Crystal & Symmetry & Case & experiment & Method & Result \\
\hline
ScFeCo$_2$ & #225 & - & - & r²SCAN & maximum on-site magnetic moment 3.10 μB; magnetization 1.11 T; magnitude of the spin polarization at the Fermi level 61 %; energy by which FM order is favored over the best competing order 209 meV per magnetic atom \\
Y$_3$Sc$_2$Al$_3$O$_{12}$ garnet & - & - & volume 11.55 Å³/atom (diffraction) & r²SCAN & atomic volume 11.7 A^3/atom \\
LaY$_7$O$_{12}$ & #15 & - & - & HSE06 & calculated bandgap 5.60 eV \\
WGeSi & P4/nmm & - & - & PBEsol & atomic volume 14.8 A^3/atom \\
NiIrSi & #216 & (311) face, ISPIN = 1 & - & r²SCAN & specific surface energy 2.40 J m⁻² \\
Sb$_2$SeS$_2$ & #160 & - & Sb2SeS2 (alloy, Pnma): band gap 1.42 eV (film, optical transmission) & HSE06 & calculated minimum direct band gap 0.66 eV \\
Fe8Al & I4/mmm & - & - & r²SCAN & net magnetic moment μ 2.29 Bohr magnetons per atom \\
ScPtIn & #189 & - & - & anisotropic Eliashberg theory in r2SCAN & T$_c$ (anisotropic Eliashberg, r2SCAN) 3.7 K \\
Mg2ZnS3 & Cc & - & - & r²SCAN & maximum directional lattice thermal conductivity at room temperature from the Boltzmann transport equation with r2SCAN 14.02 W m-1 K-1 \\
Ga$_2$GeSe & #33 & - & - & HSE06 & calculated minimum direct band gap 1.06 eV; mass density 5.03 g/cm³; decomposition energy (negative if stable) 10 meV per atom \\
Cd$_4$SeS$_3$ & #215 & - & - & TASK & calculated bandgap 2.45 eV \\
In$_4$P$_2$Te$_3$ & #44 & temperature: 300 & - & r2SCAN+rVV10 & phonon thermal conductivity along the c axis at room temperature from r2SCAN Boltzmann transport calculations 2.72 W m-1 K-1 \\